rock-salt scandium monosulfide (space group Fm$\bar{3}$m) (+1.5% equibiaxial strain in (110)) was studied in PBEsol (remark: without LO-TO splitting), where its highest optical phonon frequency at Γ equals 323 cm⁻¹.
Al3PAs2 (space group Imm2) was studied in BLYP, where its hole conductivity effective mass (directional harmonic mean) equals 0.261 m_0.
KLuHf$_{2}$O$_{6}$ (space group Amm2) (P = 8 GPa) was studied in PBEsol, where its hole conductivity effective mass (directional harmonic mean) equals 1.605 m_0.
Within r²SCAN, TlVGe$_{2}$O$_{6}$ (space group C2/c) is found to have a largest local magnetic moment (spin contribution) of 1.850 μ_B.
Ca$_{2}$TiSnO$_{6}$ (space group P4/mmm) (P = 6 GPa) was studied in r²SCAN, where its relative change in volume ΔV/V$_{0}$ equals -3.030 %.
Within MS2, a sheet of WSeTe (remark: doubtful: it includes the strain energy of another functional's geometry) is found to have an E$_{f}$ of -0.24 eV atom⁻¹.
ordered Zr$_{0.25}$Ti$_{0.75}$N (space group Pm$\bar{3}$m) was studied in r²SCAN, where its computed bandgap energy equals 0.00 eV.
TiWN$_{2}$ (space group R$\bar{3}$m) was studied in r²SCAN, where its average volume per atom equals 9.8 Å3/atom.
ordered InGa$_{0.5}$Al$_{0.5}$S$_{3}$ (space group P$\bar{6}$m2) (P = 2 GPa) was studied in PET-OMat-S+D3(BJ) (machine-learned potential), where its average volume per atom equals 20.3 Å3/atom.
In experiments on MgZnO2 (alloy, P63mc), the band gap is 4.5 eV (film). Within r2SCAN+D3(BJ)-ATM, MgZnO2 (space group Pmc21) (+2% uniaxial strain along [100]) is found to have a computed lowest direct band-gap energy E$_{dir}$ of 2.654 eV.
Rb$_{2}$Sn$_{2}$O$_{3}$ (space group R$\bar{3}$m) was studied in SevenNet-0 (machine-learned potential), where its E$_{f}$ equals -1.46 eV atom⁻¹.
HfZrCl8 (space group P-1) (-2.4% biaxial strain in the (100) plane) was studied in optB88-vdW (remark: doubtful), where its m$_{e}$* equals 4.52 m_0.